Benchmark for (NH4)2Cu(PO3F)2·2H2O (C2/m)

Volume: calculated: r2SCAN+U+rVV10 8.53 Å³/atom; r2SCAN+rVV10 8.53 Å³/atom | measured: 8.93 Å³/atom (293 K, diffraction)